With PBEsol, we obtain for V2AlC (space group R-3m) a bulk modulus of 175 GPa. Measurements on V2AlC (P63/mmc) find a bulk modulus of 152 GPa (polycrystal, ultrasonic speeds of sound).

Calculations on Zr6CoIn2 (space group P-62m) with SevenNet-l3i5 (machine-learned potential) yield a formation energy of -0.30 eV/atom.